Simulation summary

According to HSE06, nitryl fluoride (NO2F) [Aea2] has a theoretical minimum vertical gap between the valence and conduction bands of 6.86 eV.
At the HSE06 level, LuAgMgTe3 [P63mc] shows a theoretical minimum vertical gap between the valence and conduction bands of 2.64 eV.
At the HSE06 level, Zn6(BF4)2As3F [P31m] shows a theoretical minimum vertical gap between the valence and conduction bands of 1.72 eV and a theoretical fundamental gap including spin–orbit effects of 1.62 eV.
At the HSEsol level, ZrTi3O8 [P2/c] shows a theoretical minimum vertical gap between the valence and conduction bands of 4.74 eV, a theoretical fundamental gap including spin–orbit effects of 4.66 eV, a volumetric mass density of 4.95 g/cm^3 and a formation energy with respect to competing phases of 8 meV per atom.
At the HSE06 level, BeB2N2 [P3m1] shows a theoretical minimum vertical gap between the valence and conduction bands of 4.56 eV.
At the HSE06 level, TiSnO4 [Cmmm] shows a theoretical minimum vertical gap between the valence and conduction bands of 3.40 eV.
According to HSE06, ZnBe2Te3 [Cc] has a theoretical minimum vertical gap between the valence and conduction bands of 3.14 eV.
At the HSE06 level, Ag3BO3 [R-3c] shows a theoretical minimum vertical gap between the valence and conduction bands of 2.27 eV, a volumetric mass density of 6.42 g/cm^3 and a formation energy with respect to competing phases of 9 meV per atom.
At the HSE06 level, beta-hafnium molybdate [C2/c] shows a theoretical minimum vertical gap between the valence and conduction bands of 4.45 eV.
According to HSE06, Mn5Sc2S8 [I4/mmm] has a theoretical minimum vertical gap between the valence and conduction bands of 0.94 eV.
At the HSE06 level, CaGa2N2 [P63/mmc] shows a theoretical minimum vertical gap between the valence and conduction bands of 2.42 eV and a theoretical fundamental gap including spin–orbit effects of 2.42 eV.
According to HSE06, Cs3AsS3 [P213] has a theoretical minimum vertical gap between the valence and conduction bands of 3.38 eV.
According to HSE06, MgSn2O5 [Cmcm] has a theoretical minimum vertical gap between the valence and conduction bands of 3.84 eV, a theoretical fundamental gap including spin–orbit effects of 3.67 eV, a volumetric mass density of 5.49 g/cm^3 and a formation energy with respect to competing phases of 46 meV per atom.
At the r2SCAN+U level, LuCu6Ta7O22 [R-3] shows a theoretical minimum vertical gap between the valence and conduction bands of 2.24 eV.
When Zn3WN4 (Pmn21) is measured, the band gap is 4.0 eV (powder, diffuse reflectance). According to HSE06, Zn3WN4 [P-43m] has a theoretical minimum vertical gap between the valence and conduction bands of 3.64 eV, a theoretical fundamental gap including spin–orbit effects of 3.14 eV, a volumetric mass density of 7.40 g/cm^3 and a formation energy with respect to competing phases of 31 meV per atom.
According to HSEsol, MgSi4C4 [R-3m] has a theoretical minimum vertical gap between the valence and conduction bands of 4.19 eV, a volumetric mass density of 3.19 g/cm^3 and a formation energy with respect to competing phases of 58 meV per atom.
According to HSE06, Zr4O5N2 [Cc] has a theoretical minimum vertical gap between the valence and conduction bands of 3.97 eV.
At the HSE06 level, CuIn7Se10 [P1] shows a theoretical minimum vertical gap between the valence and conduction bands of 1.53 eV and a theoretical fundamental gap including spin–orbit effects of 1.38 eV.
According to HSE06, KCuS [Cmcm] has a theoretical minimum vertical gap between the valence and conduction bands of 2.67 eV.
At the HSE06 level, LiGa3SnP4 [P3m1] shows a theoretical minimum vertical gap between the valence and conduction bands of 2.48 eV.
At the r2SCANh level, Bi10Ti12O39 [P1] shows a theoretical minimum vertical gap between the valence and conduction bands of 2.54 eV and a volumetric mass density of 6.69 g/cm^3.
At the HSE06 level, CsNbMoTe4 [Pbcm] shows a theoretical minimum vertical gap between the valence and conduction bands of 1.23 eV, a volumetric mass density of 6.06 g/cm^3 and a formation energy with respect to competing phases of 1 meV per atom.
According to r2SCAN, La3Ag3Sc4Ge6O24 [I4122] has a theoretical minimum vertical gap between the valence and conduction bands of 2.67 eV.
At the HSE06 level, IrPTe [R3] shows a theoretical minimum vertical gap between the valence and conduction bands of 2.22 eV, a volumetric mass density of 10.60 g/cm^3 and a formation energy with respect to competing phases of -22 meV per atom.